DFT results

Q: What does r²SCAN+rVV10 give for Cd2 Se2 Te1 Zn1 (P3m1, trigonal)?
A: The calculated band gap is 1.03 eV.

Q: What does r2SCAN give for AgCu2Ga3O6 (P-3m1) (remark: no self-trapped carrier was found)?
A: The electron self-trapping energy is 0.00 eV.

Q: What does HSE06+D3 give for Cs8Li5Cu3Te8 (P-6m2)?
A: The magnetic moment is 0.00 μB/atom.

Q: What does HSE06 give for Ag1 Ba7 Cu8 O48 Si16 (P1, triclinic) (remark: the magnetic order is undecided)?
A: The largest atomic moment is 0.74 μB and the magnetisation is 0.01 T.

Task: estimate the r²SCAN+rVV10 result for ZrSn2N4 (P4122).
Answer: volume 13.3 Å³/atom

Task: estimate the r²SCAN+rVV10 result for the H interstitial in Bi6 Na1 Sr1 (Fm-3m, cubic) (remark: sensitive to the k-mesh).
Answer: binding energy of one added H atom -0.82 eV

Q: What does HSE06 give for MgCd2ZnO4 (Imma)?
A: The calculated least direct gap is 1.94 eV, the calculated band gap with spin-orbit coupling is 1.93 eV, the density is 6.98 g/cm³ and the energy above competing phases is 85 meV/atom.

Q: What does r2SCAN give for Nb2 O10 Sr5 (C2, monoclinic)?
A: The formation energy is -3.13 eV/atom.

Q: What does r²SCANh give for Ba14 Bi6 In6 O42 Ra1 U1 (R-3, rhombohedral)?
A: The calculated band gap is 2.14 eV.

Q: What does r²SCAN+rVV10 give for K1 O8 Pa3 (R-3m, rhombohedral)?
A: The volume is 14.2 Å³/atom.

Q: What does r²SCAN+rVV10 give for As28 Mg1 Si24 (C2/m, monoclinic)?
A: The magnetic moment is 0.00 μB/atom.

Task: estimate the r2SCAN result for Al1 La1 O6 Sr1 Ti1 (P4bm, tetragonal).
Answer: shear modulus 120 GPa and Young's modulus 298 GPa

Task: estimate the HSE06 result for Ac1 H12 Ho3 O12 (P-6, hexagonal) (remark: 4f levels left out).
Answer: calculated band gap 5.28 eV

Q: What does HSE06 give for TaO2(NO3) (Immm)?
A: The formation energy is -1.43 eV/atom.

Task: estimate the r2SCAN result for the (0001) facet of Ga4 O16 Ti7 (R-3m, rhombohedral).
Answer: surface energy 0.36 J/m2

Task: estimate the r²SCAN+rVV10 result for N2 Sn2 Sr1 (R-3m, rhombohedral).
Answer: formation energy -0.34 eV/atom

Task: estimate the r2SCAN result for Na8 Te12 Th3 Zr1 (C2, monoclinic).
Answer: formation energy -1.32 eV/atom

Task: estimate the r2SCAN result for Be2 Mo1 (I4/mmm, tetragonal).
Answer: shear modulus 74 GPa and Young's modulus 195 GPa

Task: estimate the r2SCAN result for B16 Re1 Zr7 (P6/mmm, hexagonal).
Answer: density 6.89 g/cm³, energy above competing phases 83 meV/atom, cohesive energy 7.01 eV/atom and states at Fermi level 0.21 per eV per atom

Task: estimate the r²SCAN+rVV10 result for B2 Ba1 C5 (Amm2, orthorhombic).
Answer: magnetic moment 0.00 μB/atom

Task: estimate the r2SCAN result for MnCoPtGe (F-43m).
Answer: bulk modulus 177 GPa

As measured, ThN (Fm-3m) has a bulk modulus of 175 GPa (high-pressure X-ray diffraction).
Task: estimate the r2SCAN result for rock-salt thorium mononitride (Fm-3m, cubic).
Answer: bulk modulus 186 GPa

Q: What does LDA against the same mixture relaxed again give for CaYNi4 (F-43m) (compare: mixture)?
A: The energy in LDA above the mixture of its competing phases is -11 meV per atom.

Q: What does r2SCAN give for the (01-15) facet of Ag1 As1 Si1 Y2 (R3m, rhombohedral)?
A: The surface energy is 0.97 J/m2.